{"formula": "CdP4 (cadmium phosphide)", "sg": "P21/c", "xc": "r2SCAN+D4", "calculated bandgap [eV]": 0.55, "expt.": "band gap = 0.91 eV"}
{"formula": "Eu2W3O12 (europium tungsten oxide)", "sg": "C2/c", "xc": "PBE0", "calculated direct band gap [eV]": 4.10}
{"formula": "L12 ZrRh3", "sg": "Pm-3m", "xc": "MS2", "a [Å]": 3.915, "expt.": "a = 3.921 Å (Cu3Au type)"}
{"formula": "wurtzite-stannite Cu2CdGeS4", "case": "r2SCAN-optimized structure", "xc": "r2SCAN0", "calculated bandgap [eV]": 2.57, "expt.": "band gap = 2.04 eV (powder, external quantum efficiency edge)"}
{"formula": "tetragonal Heusler Rh2FeSn", "xc": "B3LYP", "magnetic moment per atom [Bohr magnetons per atom]": 1.06, "expt.": "saturation moment per atom = 0.925 μB"}
{"formula": "scheelite SrWO4", "sg": "I41/a", "case": "on the r2SCAN structure", "xc": "PBE0", "calculated bandgap [eV]": 6.85}
{"formula": "Ba3Sr2Ti5O15 (barium strontium titanium oxide)", "sg": "C2/m", "xc": "r2SCAN0", "volume per atom [A^3/atom]": 12.2}
{"formula": "D023 ZrAl3", "sg": "I4/mmm", "xc": "PBE0", "volume per atom [A^3/atom]": 17.2, "expt.": "volume = 17.34 Å³/atom (diffraction)"}
{"formula": "γ′-Fe4N", "sg": "Pm-3m", "xc": "vdW-DF3-opt2", "ΔEf [eV/atom]": -0.10, "expt.": "formation enthalpy = -2.55 kcal/mol (298 K)"}
{"formula": "Cr2(SO4)3", "sg": "R-3", "xc": "r2SCANh", "a [Å]": 8.131, "c-axis length [Å]": 22.014, "expt.": "a = 8.132, c = 21.943 Å (hexagonal)"}
{"formula": "kosmochlor (NaCrSi2O6)", "xc": "DFT (PBE)", "shear modulus (isotropic average) [GPa]": 70.6, "Young's modulus of a randomly oriented polycrystal [GPa]": 177, "isotropic Poisson's ratio": 0.250, "C11 [GPa]": 204, "C12 [GPa]": 84.5, "C13 [GPa]": 54.4}
{"formula": "spinel CuRh2S4", "xc": "BEEF-vdW", "a [Å]": 9.931, "expt.": "a = 9.72 Å (spinel)"}
{"formula": "NiWO4", "sg": "P2/c", "xc": "PBE+D3", "highest zone-centre mode frequency (LO/TO splitting included) [1/cm]": 824}
{"formula": "Re2O7", "sg": "P212121", "xc": "r2SCAN meta-GGA", "a [Å]": 5.472, "lattice parameter b [Å]": 12.578, "c-axis length [Å]": 15.384, "expt.": "a = 5.448, b = 12.508, c = 15.196 Å (diffraction, on the paper's own axes)"}
{"formula": "wurtzite BeO", "xc": "DFT-LDA", "εs": 6.8, "expt.": "static permittivity = 7"}
{"formula": "gray As", "sg": "R-3m", "xc": "r2SCAN+D4", "bulk modulus B0 [GPa]": 40, "expt.": "bulk modulus = 59 GPa"}
{"formula": "Nd2Te3", "sg": "Pnma", "xc": "BLYP", "ΔEf [eV/atom]": -1.48, "expt.": "Nd2Te3 (phase not stated): formation enthalpy = -190 kcal/mol (298 K)"}
{"formula": "Heusler Co2MnSi", "sg": "Fm-3m", "xc": "BEEF-vdW", "spin moment per Co atom [μ_B]": 1.07, "spin moment per Mn atom [μ_B]": 2.96, "expt.": "ordered moment = 0.75 μB (Heusler, for Co), ordered moment = 3.6 μB (L21, for Mn)"}
{"formula": "CdCl2-type NiCl2", "xc": "MS2", "ΔEf [eV/atom]": -0.98, "expt.": "formation enthalpy = -304.8 kJ/mol (298 K, JANAF review of thermochemical data)"}
{"formula": "LiCa3OsO6 (lithium calcium osmium oxide)", "sg": "R-3c", "xc": "revPBE+D3", "remark": "in its own antiferromagnetic order", "magnetic moment per atom [Bohr magnetons per atom]": 0.00}
{"formula": "NaBa2Cu3S5 (sodium barium copper sulfide)", "sg": "C2/m", "xc": "PBE0", "calculated direct band gap [eV]": 2.91}
{"formula": "9R-BaRuO3", "sg": "R-3m", "xc": "DFT (PBEsol)", "a [Å]": 5.689, "c-axis length [Å]": 21.512, "expt.": "a = 5.75, c = 21.6 Å (9R, ceramic)"}
{"formula": "lime (CaO)", "xc": "B3LYP", "a [Å]": 4.832, "expt.": "a = 4.811 Å"}
{"formula": "Lu5Si3 (lutetium silicide)", "sg": "P63/mcm", "xc": "r2SCAN+D3", "ΔEf [eV/atom]": -0.79}